Simulation summary

Compound; Space group; Functional; Formation energy [eV per atom]; experimental value
CrGe6In14S28; P1, triclinic; r²SCANh; -0.6; -
Ti5Ge3; I4/mcm; GGA-PBEsol; -0.7; Ti5Ge3 (P63/mcm): formation enthalpy -558.4 kJ/mol (powder, 298 K, Knudsen effusion mass spectrometry)
AgCd26Se26At; F-43m; HSEsol; -0.7; -
Cs2S2; Immm; r²SCAN; -1.1; -
Ca2MgSe2Te; Immm, orthorhombic; r²SCAN; -1.8; -
LaO3Os; Pnma, orthorhombic; r²SCAN; -2.2; -
MgTiPt6; Fm-3m; r²SCAN; -0.8; -
triple perovskite barium nickel niobate; -; r²SCAN; -3.0; -